DFT results

According to r2SCAN, β-brass (CuZn) has a ρ_calc of 8.61 g/cm^3, an energy relative to the most stable decomposition products of 2 meV/atom, an energy of cohesion of 2.79 eV per atom and an electronic density of states at the Fermi level N(EF) of 0.23 per eV per atom. Experiment gives CuZn (Pm-3m) a density of 8.32 g/cm³ (zhanghengite, calculated from X-ray cell).
At the DD-RSH-CAM with spin-orbit coupling level, RaSr2I6 (P31m) shows a calculated DD-RSH-CAM minimum direct gap minus fundamental gap of 0.00 eV.
At the r2SCAN+D4 level, triclinic ZrCl2 (P-1) shows a volume of 22.5 Å3/atom. Measurements on ZrCl2 (R3m) find a volume of 21.33 Å³/atom (diffraction).
At the r2SCAN level, LaCd3Bi3 (Cm) shows a volume of 32.9 Å3/atom.
At the optB88-vdW level, rhombohedral BiSbSi2Se6 (R3) shows a ρ_calc of 5.21 g/cm^3.
According to r2SCAN, hexagonal LiCaBO3 (P-6) has a ρ_calc of 2.65 g/cm^3, an energy relative to the most stable decomposition products of 19 meV/atom and an energy of cohesion of 5.92 eV per atom.
At the r2SCAN level, double perovskite LiLa2RuO6 shows a magnetization M of 0.00 Bohr magnetons per atom.
According to r2SCAN, tetragonal KAlTe2 (I4/mcm) has a volume of 32.7 Å3/atom.
At the r2SCAN level, tetragonal U2RuC2 (I4/mmm) shows a ρ_calc of 13.41 g/cm^3, an energy relative to the most stable decomposition products of -53 meV/atom, an energy of cohesion of 6.82 eV per atom and an electronic density of states at the Fermi level N(EF) of 0.52 per eV per atom.
According to r2SCAN+U, Ni3MnCl8 (R-3m) has a formation energy of -1.18 eV per atom.
At the HSE06 level, hexagonal KNbSe2 (P6_3/mmc) shows a calculated energy band gap of 1.13 eV.
At the r2SCAN level, hexagonal KSnSb (P6_3mc) shows a ρ_calc of 4.21 g/cm^3, an energy relative to the most stable decomposition products of -43 meV/atom and an energy of cohesion of 2.66 eV per atom.
According to r2SCAN+rVV10, cubic K2LiTlCl6 (Fm-3m) has a formation energy of -1.73 eV per atom.
According to PBE, rutile NbO2 has a modulus of rigidity (G) of 98.4 GPa and an E of 259 GPa. Experiment gives NbO2 (tetragonal, I41/a) a shear modulus of 97.7 GPa (298 K, Hill average from single-crystal constants, ultrasonic pulse).
At the r2SCAN level, Co6RhPt (P-6m2) shows a volume of 11.8 Å3/atom.
At the HSE06 level, rutile-type ZrO2 shows a volume of 12.8 Å3/atom. In experiments on ZrO2 (P21/c), the volume is 11.72 Å³/atom (diffraction).